DFT results

Task: estimate the PBEsol result for La2Al3Si (Pmm2).
Answer: incompressibility 73 GPa

Task: estimate the LMBJ result for NaCa2CsCl6 (R3).
Answer: electron effective mass 3.92 m_e

Q: What does PET-OMat-S+D3(BJ) (machine-learned potential) give for RbLiSe (P-6m2)?
A: The ΔEf is -1.18 eV/atom.

Task: estimate the N12-SX result for K2HfH6 (P-62m) ((0001)-plane biaxial strain: +1.5%, cell clamped out of plane).
Answer: computed smallest valence-to-conduction band gap at the same k-point 5.319 eV

Task: estimate the PBEsol result for NbTiMo4 (Cmmm).
Answer: volume 15.6 Å³ per atom

Task: estimate the PBEsol result for CsRbPdCuCl6 (I-4m2).
Answer: ΔEf -1.19 eV/atom

Task: estimate the PBEsol result for Ta2NbPt (P4/mmm).
Answer: density of states within about 0.2 eV of the Fermi energy 0.887 states/eV per atom, average Fermi velocity 3.551 10⁵ m/s, Hill shear modulus 70.70 GPa, VRH Young's modulus 192.8 GPa, elastic stiffness c11 321.8 GPa and elastic stiffness c12 176.7 GPa

Q: What does vdW-DF3-opt1 give for ordered Cd0.75Zn0.25O (P-43m) ((110) biaxial strain, ε = +1%)?
A: The volume is 15.2 Å³ per atom.

Task: estimate the PBEsol+U result for Cd2Ga2O5 (R3m) (lattice fixed to that of Zn2Ga2O5).
Answer: computed smallest valence-to-conduction band gap at the same k-point 0.342 eV

Q: What does PET-OMat-S (machine-learned potential) give for GdIr2Ga2 (I4/mmm) ([001] axis strained by +2%, remaining dimensions unchanged) (remark: without LO-TO splitting)?
A: The highest optical phonon frequency at Γ is 248 cm⁻¹.

Task: estimate the LDA result for alpha-PbO2-type titania ((001) biaxial strain, ε = -0.5%).
Answer: volume 9.8 Å³ per atom
In experiments on unstrained TiO2 (P42/mnm), the volume is 10.39 Å³/atom (diffraction).

Q: What does r2SCAN+SOC give for RhSb (P63/mmc)?
A: The volume is 19.2 Å³ per atom.
In the lab, RhSb (Pnma) shows a volume of 18.26 Å³/atom (diffraction).

Task: estimate the PBEsol result for Zr2PdAl2 (P4/mbm).
Answer: ΔEf -0.63 eV/atom

Q: What does PBEsol give for GaAlPSb (Pmm2) (remark: without LO-TO splitting)?
A: The highest optical phonon frequency at Γ is 396 cm⁻¹.

Task: estimate the LDA result for ZrGeO4 (zirconium orthogermanate) (Cmmm) ((010)-plane biaxial strain: +1.6%, cell clamped out of plane).
Answer: E(ε) − E(0) 11.52 meV per atom and half-trace of the in-plane stress tensor (compression negative) 10.11 GPa

Q: What does PBEsol give for Au3Ag2Sn (R32)?
A: The c-axis resistivity–mean free path product is 21.00 10⁻¹⁶ Ω m².

Task: estimate the r2SCAN+D3(BJ) result for 1T-tantalum(IV) telluride (P-3m1).
Answer: density of states within about 0.4 eV of the Fermi energy 0.531 states/eV per atom and ω_max(Γ) of the simulation cell 220.1 cm⁻¹

Task: estimate the r2SCAN+D4 result for CsLaO2 (P63/mmc).
Answer: ΔEf -2.85 eV/atom

Q: What does r2SCAN give for TaTi3C2N2 (P4/mmm)?
A: The volume is 10.1 Å³ per atom.

Q: What does HSE06 give for Ga4NP2As (Cm) ((001)-plane biaxial strain: +2.4%, cell clamped out of plane)?
A: The computed smallest valence-to-conduction band gap at the same k-point is 0.370 eV.

Q: What does PBEsol give for YNi4Si (Cmmm)?
A: The electron-phonon coupling constant λ is 0.265 and the electron MFP at 300 K is 8.312 nm.

Q: What does r2SCAN give for CuGeNO (Pmmn)?
A: The volume is 10.3 Å³ per atom.

Q: What does PBEsol give for CrC2 (P6422) (remark: without LO-TO splitting)?
A: The highest optical phonon frequency at Γ is 734 cm⁻¹.

Q: What does r2SCAN give for TaRu3Ge2 (P4/mmm) (uniaxial strain ∥ [001]: -1.6%)?
A: The volume is 14.2 Å³ per atom.

Q: What does r2SCAN give for HfZrCS (P63mc)?
A: The cell parameter a is 3.402 Å, the cell length c is 12.12 Å, the ρ_calc is 8.580 g/cc and the ⟨dNN⟩ is 2.389 Å.

Q: What does PET-MAD-S 1.6 (machine-learned potential) give for MgCdSeS (I41md)?
A: The volume is 20.4 Å³ per atom.

Q: What does PBEsol give for Ag2ZnGeS3Te (Cm) (remark: without LO-TO splitting)?
A: The highest optical phonon frequency at Γ is 356 cm⁻¹.

Task: estimate the HSE06+D3(BJ) result for TiPt2Se5Te (Cm).
Answer: computed electronic band gap 0.20 eV

Q: What does PET-OMAD-S (machine-learned potential) give for InGa4As4Sb (R3m)?
A: The volume is 24.8 Å³ per atom.

Q: What does PBEsol give for Y2HfP3 (P-3m1)?
A: The elastic stiffness c33 is 183.6 GPa, the elastic stiffness c44 is 97.67 GPa, the directionally averaged bare plasma frequency is 4.123 eV, the ħω_p,ab is 4.490 eV, the free-carrier plasma energy in the c direction is 3.268 eV and the direction-averaged ρλ is 21.81 10⁻¹⁶ Ω m².

Task: estimate the LDA result for SrAuNiZn (R3m) (remark: doubtful: it includes the strain energy of another functional's geometry).
Answer: ΔEf -0.28 eV/atom

Q: What does r2SCAN give for Mn3Si (trimanganese silicide) (Pm-3n) (remark: doubtful: the run may have ended in a false, metastable or unconverged electronic or spin state; without LO-TO splitting)?
A: The highest optical phonon frequency at Γ is 393 cm⁻¹.